With HSE06+D3, we obtain for Zn3BeSe4 (I-42m) a theoretical band gap of 3.13 eV.
Calculations on Zn$_{15}$BeTi$_{16}$O$_{48}$ (R3) with r²SCANh yield a theoretical band gap of 4.16 eV.
With r²SCANh, we obtain for Sr$_{15}$PdGe$_{16}$O$_{48}$ (I4/mmm) (no spin) a theoretical band gap of 1.61 eV.
With hybrid DFT (HSE06), we obtain for In$_{24}$TaV$_{7}$O$_{56}$ (Fmm2) a theoretical band gap of 2.87 eV.
With DFT (r2SCAN), we obtain for SmFe4Co (P-6m2) (remark: 4f levels left out) a theoretical band gap of 0.00 eV.
With G0W0 with spin-orbit coupling, we obtain for KAg$_{2}$PS$_{4}$ (I-42m) a theoretical band gap of 2.48 eV. Experiment gives it a band gap of 2.92 eV (powder, optical absorption edge).
Calculations on CsDyS$_{2}$ (P6$_{3}$/mmc) with optB86b-vdW (remark: 4f levels left out) yield a theoretical band gap of 2.12 eV.
With an optimally tuned hybrid with spin-orbit coupling, we obtain for Nb2P4O15 (P21) a theoretical band gap of 6.75 eV.
With hybrid DFT (HSE06), we obtain for Cu$_{2}$ZnSiTeSe$_{3}$ (Cm) a theoretical band gap of 1.37 eV.
With HSEsol, we obtain for Cs$_{7}$KPd$_{4}$I$_{24}$ (I-42m) a theoretical band gap of 1.40 eV.
With DFT (r2SCAN), we obtain for Ba$_{3}$Zn$_{5}$In$_{2}$O$_{11}$ (F-43m) a theoretical band gap of 2.29 eV.
With DFT (r2SCAN), we obtain for Cs$_{2}$Pt$_{3}$Se$_{4}$ (Fmmm) a theoretical band gap of 1.52 eV.
With DFT (r2SCAN), we obtain for Ti₂FeIrSb₂ (R3m) a theoretical band gap of 0.00 eV.
Calculations on Ba$_{3}$Pt (R-3) with DFT (r2SCAN) yield a theoretical band gap of 0.00 eV.
With DFT (r2SCAN), we obtain for Ag$_{3}$AsSe$_{3}$ (R3c) a theoretical band gap of 1.02 eV.
With hybrid DFT (HSE06), we obtain for ZnBeTe2 (I-42d) a theoretical band gap of 2.77 eV.
With DFT (r2SCAN), we obtain for Zr$_{3}$Co$_{8}$Cu (R3m) a theoretical band gap of 0.00 eV.
Calculations on LaRhGe (I4$_{1}$md) (no spin) with DFT (r2SCAN) yield a theoretical band gap of 0.00 eV.
Calculations on NbFeGe (P-62m) with DFT (r2SCAN) yield a theoretical band gap of 0.00 eV.
With hybrid DFT (HSE06), we obtain for BiIn$_{3}$Te$_{3}$ (Cm) a theoretical band gap of 0.29 eV.
With G0W0 with spin-orbit coupling, we obtain for Ag$_{2}$HgSnSe$_{2}$S$_{2}$ (P1) a theoretical band gap of 0.98 eV.
Calculations on BaSr$_{2}$Ca$_{2}$F$_{10}$ (R-3m) with hybrid DFT (HSE06) yield a theoretical band gap of 8.76 eV.
With hybrid DFT (HSE06), we obtain for Hg₄TeSeS₂ (No. 121) a theoretical band gap of 0.00 eV.
With hybrid DFT (HSE06), we obtain for Ge$_{8}$TeSe$_{7}$ (P-1) a theoretical band gap of 1.30 eV.